Formula; Symmetry; Case; Functional; Calculated smallest direct gap [eV]; experiment
monoclinic AgCd₂GaSe₄; Cm; +1% isotropic strain within the (010) plane; r²SCANh; 0.590; unstrained AgCd2GaSe4 (Pmn21): band gap 1.7 eV (293 K, optical absorption edge)
triclinic C₁₂H₁₂N₂Te₂; P1̄; -; rVV10; 1.121; -